Calculations on trigonal LaBiAl₂O₆ [P3̄m1, No. 164] with PBE yield a m_e* of 0.47 m₀.
Calculations on tetragonal Ga₃P₂As [P4̄m2, No. 115] (under uniaxial strain of +0.75% in the [100] direction) with PET-OMAD-S (machine-learned potential) yield a volume of 21 Å³ per atom.
Calculations on body-centered tetragonal Sn [I4/mmm, No. 139] (biaxial ε_∥ = -1.2%, (110) plane) with PET-OMat-S (machine-learned potential) yield a volume of 28 Å³ per atom. As measured, unstrained Sn (I4/mmm) has a volume of 29.51 Å³/atom (diffraction).
With PET-OMAD-S (machine-learned potential), we obtain for rhombohedral Ge₃Si [R3m, No. 160] (-3% (101̄0) biaxial strain, out-of-plane dimension fixed) (remark: without LO-TO splitting) a highest optical phonon frequency at Γ of 416 1/cm.
With PBE, we obtain for AlSb a Poisson's ratio (Hill) of 0.253, a H_V (empirical estimate) of 4.397 GPa, a speed of sound (longitudinal, polycrystalline) of 4.638 km/s, a v_t (polycrystal) of 2.666 km/s and a Debye temperature from elastic wave velocities of 283.2 K. Experiment gives it a Poisson's ratio of 0.33 (zincblende), a Knoop hardness of 4 GPa, a longitudinal speed of sound of 4.85 km/s (298 K), a transverse speed of sound of 2.84 km/s and a Debye temperature of 292 K (zincblende, 300 K).
Calculations on tetragonal In₃Na₅O₄ [I4/mmm, No. 139] with MACE-MPA-0 (machine-learned potential) yield a volume of 17 Å³ per atom.
Calculations on Al3PAs2 [Imm2] with PET-OMAD-S (machine-learned potential) yield a bulk elastic modulus of 72 GPa.
Calculations on Ge6SSe2Te3 [C2/m] (at 6 GPa) with PBE yield a cell parameter a of 6.907 Å, a b lattice parameter of 11.96 Å, a cell length c of 6.863 Å, a crystallographic density D_x of 6.272 g/cm³, an average nearest-neighbour interatomic distance of 2.750 Å and a min. Se–1NN distance of 2.756 Å.
Calculations on trigonal Al₃PAsSb [P3m1, No. 156] (under uniaxial strain of -1% in the [112̄0] direction) with PBE yield a lowest ω_opt(Γ) (< 0 if imaginary) of 54.05 1/cm.
With rev-vdW-DF2, we obtain for SbMnSe3 [C2/m] an enthalpy of formation of -0.3 eV/atom.
With MACE-MPA-0 (machine-learned potential), we obtain for Hg5S4Se [R3m] an elastic tensor component C44 of 11.76 GPa.
With vdW-DF-C09, we obtain for trigonal Mo₄SSe₇ [P3m1, No. 156] a m_e* of 0.58 m₀.